Simulation summary

- LiFeN [P63mc]: DFT-PBEsol volume per atom 10 Å3/atom
- trigonal GePbCSn(11-20) surface [P3m1], slab thickness = 6.1 Å: DFT-PBEsol average nearest-neighbor distance 2.191 angstrom, film thickness (nucleus to nucleus) 4.715 angstrom, closest atom–atom distance 1.322 angstrom
- stannite-type Cu2ZnSnS4, Bi-on-Sn substitution, on 1 of 4 sublattice sites: DFT-PBEsol unit cell dimension a 5.408 angstrom, c lattice constant 10.81 angstrom, average bond length at the dopant site (4 nearest neighbors) 2.623 angstrom, volume change per atom 1.367 %
- rhombohedral Bi2Te3 [R-3m]: PBE+D3(BJ) (remark: doubtful: the gap is so narrow that the bands may be inverted) harmonic average of the effective mass of holes over crystal directions 0.062 m_0 [experiment: hole mass = 0.21 m_e (300 K)]
- trigonal CuInSe2 [P3m1], neutral H interstitial, 36-site supercell, all Δμ = 0 relative to the elemental phases: PET-OMat-S (machine-learned potential) formation energy E_f 0.7 eV
- rhombohedral K2O6BrCl [R3m]: DFT-r2SCAN unit cell dimension a 5.863 angstrom, c lattice constant 16.77 angstrom
- orthorhombic CoNiPd2Si8 [Pmmm]: DFT-r2SCAN electronic density of states near the Fermi level (within about 0.4 eV) 0.238 states/eV per atom, mixing enthalpy with respect to Pmmm CoNi3Si8 and Pmmm CoPd3Si8 12.15 meV per atom
- Sb2SSeTe, neutral vacancy on the S sublattice in a sheet, 35-atom host supercell: DFT-PBE (remark: doubtful) ionisation energy 5.0 eV
- Sn4Se3S5 [Cm], sheet, 2 layers: PBE+D3(BJ) (remark: doubtful) ionisation energy 6.3 eV
- trigonal Si2SnC [P31m]: DFT-PBEsol volume per atom 17 Å3/atom
- trigonal Li2BaMgP2O8 [P-3]: DFT-PBEsol unit cell dimension a 5.041 angstrom, c lattice constant 7.060 angstrom
- WC-type NbN(11-20) surface, slab thickness = 7.3 Å: DFT-r2SCAN surface energy 3.2 J m⁻²
- monoclinic ZrSnS2Se2 [Pm]: MACE-MPA-0+D3(BJ) (machine-learned potential) incompressibility 40 GPa
- Au2AgPd [P-6m2], (11-20) surface, 8.7 Å film: DFT-PBE work function 4.8 eV
- monoclinic TiTaSi4(010) surface [P21/m], slab thickness = 3.6 Å: RPBE (remark: doubtful: it includes the strain energy of another functional's geometry) surface energy 1.5 J m⁻²
- cubic BAs [F-43m], neutral Li interstitial, 54-atom cell: DFT-r2SCAN calculated width of the largest electronic gap close to EF 1.364 eV, calculated occupied-unoccupied gap 0.000 eV [experiment: undoped BAs (zincblende, F-43m): band gap = 1.82 eV]
- tetragonal ordered Mg0.5Cd0.5O(110) surface [P4/mmm], slab thickness = 9.2 Å: PW91 E_vac − E_CBM 3.9 eV
- tetragonal MoGeSi(100) surface [I4mm], slab thickness = 8.2 Å: DFT-PBE surface energy 2.2 J m⁻²
- orthorhombic ordered Sn0.5Si0.5O2(110) surface [C2221], slab thickness = 10.2 Å: DFT-r2SCAN ionisation energy 8.7 eV
- orthorhombic La4N2Se3(100) surface [Pnnm], slab thickness = 7.2 Å: HSEsol calculated Eg 2.2 eV
- trigonal Co2Pd [P-3m1]: MACE-MPA-0 (machine-learned potential) volume per atom 13 Å3/atom
- ZrS2, ultrathin sheet: DFT (LDA) E_vac − E_CBM 5.5 eV
- orthorhombic TiMoSi4 [F222], Nb-on-Mo substitution, on 1 of 6 sublattice sites: DFT-PBEsol electronic density of states near the Fermi level (within about 0.4 eV) 0.357 states/eV per atom
- monoclinic TiPtNi2Si4 [Pm], Co-on-Ni substitution (site 1 of 2), on 1 of 8 sublattice sites: DFT-PBE unit cell dimension a 5.424 angstrom, unit-cell edge length b 3.445 angstrom, c lattice constant 6.053 angstrom, average bond length at the dopant site (10 nearest neighbors) 2.586 angstrom, volume change per atom -0.189 %
- monoclinic KO3Cl(010) surface, slab thickness = 8.4 Å: HSE06@PBE calculated direct band gap 6.926 eV [experiment: bulk KO3Cl (P21/m): band gap = 8.0 eV (reflection and photoemission yield spectra)]
- monoclinic ordered Bi2Se1.5Te1.5 [P2/m], ultrathin sheet, 2L: DFT-HSE06 E_vac − E_CBM 4.6 eV
- quartz (SiO2) [P3221]: PBE+D3(BJ) (remark: doubtful: it includes the strain energy of another functional's geometry) E_form -2.8 eV per atom [experiment: formation enthalpy = -910.94 kJ/mol, or -3.1471 eV/atom (alpha, 298 K)]
- trigonal TaSiC2 [P3m1], neutral C antisite on the Si site, 36-atom host supercell: vdW-DF-cx electronic density of states near the Fermi level (within about 0.4 eV) 0.357 states/eV per atom
- wurtzite SiGe [P63mc]: DFT (LDA) unit cell dimension a 3.875 angstrom, c lattice constant 6.403 angstrom
- AlBAs2 [R3m], Si substituting for B, 1 in 7: DFT-PBE unit cell dimension a 3.779 angstrom, c lattice constant 18.75 angstrom, average bond length at the dopant site (4 nearest neighbors) 2.480 angstrom, volume change per atom 3.342 %
- rhombohedral Zr3Ge3N8 [R-3m], C-on-N substitution (next to 3 Ge and 1 Zr), on 1 of 16 sublattice sites: WC (remark: doubtful: it includes the strain energy of another functional's geometry) ΔE_sub 3.4 eV
- hexagonal AgTiGe [P-62m]: DFT-PBE E_form -0.2 eV per atom